DFT results

When unstrained Ru2Si3 (tetragonal, P-4c2) is measured, the band gap is 0.44 eV (high-temperature phase, above 1200 K, high-temperature resistivity). tetragonal Ru$_{2}$Si$_{3}$ (P-4c2, No. 116) (+1.5% biaxial strain parallel to (001)) was studied in DFT-PBEsol, where its calculated smallest direct gap equals 0.281 eV.
Cs$_{3}$AgO (P6$_{3}$/mmc, No. 194) (-1% biaxial strain parallel to (10-10)) was studied in HSE06@PBE, where its calculated smallest direct gap equals 2.585 eV.
Within AM05, O3-NaScO$_{2}$ (R-3m, No. 166) (+3% biaxial strain parallel to (0001)) is found to have a calculated smallest direct gap of 4.549 eV.
Experimentally, unstrained SiO2 (P42/mnm) has an optical gap of 8.75 eV (single crystal, 290 K, optical absorption threshold). Within HSE06@PBE, rutile-type SiO$_{2}$ (+1.5% shear deformation between [110] and [001]) is found to have a calculated smallest direct gap of 7.513 eV.
KLaTe2 (R-3m) was studied in DFT (LDA), where its calculated smallest direct gap equals 1.806 eV.
tetragonal ZrOS (P4/nmm) (+3% uniaxial strain along [110], other dimensions held) was studied in PW91, where its calculated smallest direct gap equals 0.857 eV.
Sr2HfZrO6 (P4/mbm) (+2.4% biaxial strain in the (001) plane) was studied in HSE06@PBE, where its calculated smallest direct gap equals 5.565 eV.
Within DFT (LDA), ordered MgBr$_{1.5}$I$_{0.5}$ (P3m1, No. 156) (at 2 GPa) is found to have a calculated smallest direct gap of 2.803 eV.
Within DFT-HSE06, Sc$_{5}$InN$_{6}$ (C2/m, No. 12) is found to have a calculated smallest direct gap of 1.562 eV.
Experiment gives unstrained Se (P3221) a smallest direct gap of 1.95 eV (at an unstated temperature). Se (P3$_{1}$21, No. 152) (+3.6% shear deformation between [0001] and [11-20]) was studied in DFT (LDA), where its calculated smallest direct gap equals 0.332 eV.
Within HSE06@PBE, In$_{2}$GeSiO$_{7}$ (Cm, No. 8) (+3.6% biaxial strain parallel to (001)) is found to have a calculated smallest direct gap of 3.602 eV.
wurtzite Si$_{0.5}$Ge$_{0.5}$ (P6$_{3}$mc, No. 186) (uniaxial [1-100] strain of +2%, laterally clamped) was studied in GFN1-xTB (tight binding), where its calculated smallest direct gap equals 0.807 eV.
Mg$_{2}$GeO$_{2}$Se$_{2}$ (Cm, No. 8) was studied in HSE06@PBE, where its calculated smallest direct gap equals 1.682 eV.
ordered Hf$_{0.25}$Zr$_{0.75}$S$_{2}$ (I-42m, No. 121) was studied in HSE06@PBE, where its calculated smallest direct gap equals 1.997 eV.
In$_{6}$P$_{3}$As$_{2}$Sb (P1, No. 1) was studied in DFT-HSE06, where its calculated smallest direct gap equals 0.467 eV.
Within GW (G0W0@PBE), ordered AlP$_{0.5}$As$_{0.5}$ (P3m1, No. 156) (+1% biaxial strain parallel to (0001)) is found to have a calculated smallest direct gap of 2.411 eV.
Within PBEsol0, CdZnNbVO$_{7}$ (P1, No. 1) (-3% biaxial strain parallel to (001)) is found to have a calculated smallest direct gap of 5.199 eV.
ordered Ge$_{0.5}$Si$_{0.5}$O$_{2}$ (F-43m, No. 216) (in the HfSiO$_{4}$ lattice) was studied in GW (G0W0@PBE), where its calculated smallest direct gap equals 3.740 eV.
In experiments on unstrained NaI (Fm-3m), the band gap is 5.8 eV. Within HSEsol, B1 NaI ([111] axis strained uniaxially by -1.5%) is found to have a calculated smallest direct gap of 4.593 eV.
Within DFT-HSE06, CdMgSTe (R3m, No. 160) is found to have a calculated smallest direct gap of 1.528 eV.
Experimentally, unstrained GaS (P63/mmc) has a smallest direct gap of 2.92 eV (modulated reflectance at room temperature). Within PBE0@PBE, GaS (R3m, No. 160) ([0001] axis strained uniaxially by +2.4%) is found to have a calculated smallest direct gap of 3.353 eV.
Within PBEsol0, ZrTi3O8 (Cmmm) (-2.4% biaxial strain in the (010) plane) is found to have a calculated smallest direct gap of 4.328 eV.
SrAl$_{2}$TiO$_{6}$ (P4/mmm, No. 123) was studied in GW (G0W0@PBE), where its calculated smallest direct gap equals 1.686 eV.
A 2D sheet of ZrHfS$_{2}$Se$_{2}$ (in the ZrPtS$_{2}$Se$_{2}$ lattice) was studied in optB88-vdW, where its calculated smallest direct gap equals 0.563 eV.